Calculated properties

[LAK] Sc2ZnS4 (space group Fd-3m), neutral S vacancy, 28-atom cell: calculated maximum gap around the Fermi energy = 1.439 eV, calculated highest occupied to lowest unoccupied eigenvalue gap = 1.439 eV; vs observed: undoped Sc2ZnS4 (Fd-3m): optical gap = 2.1 eV (at 300 K, by optical measurement)
[DFT (LDA)] rh-In₂O₃, Ge_In center, site fraction 1/16: calculated maximum gap around the Fermi energy = 1.103 eV, calculated highest occupied to lowest unoccupied eigenvalue gap = 0.000 eV; vs observed: undoped In2O3 (corundum type, R-3c): band gap = 3.0 eV (approximate)
[HSE06@PBE] matlockite-type BaFBr: calculated maximum gap around the Fermi energy = 5.982 eV, calculated highest occupied to lowest unoccupied eigenvalue gap = 5.982 eV; vs observed: optical gap = 7.6 eV (excitation spectrum threshold)
[PBE0@PBE] AlBN₂ (space group P4̄m2), V_N⁰ center, 32-atom supercell: calculated maximum gap around the Fermi energy = 2.067 eV, calculated highest occupied to lowest unoccupied eigenvalue gap = 1.568 eV, net spin magnetic moment per cell = 0.999 μ_B, maximum local spin moment = 0.057 μ_B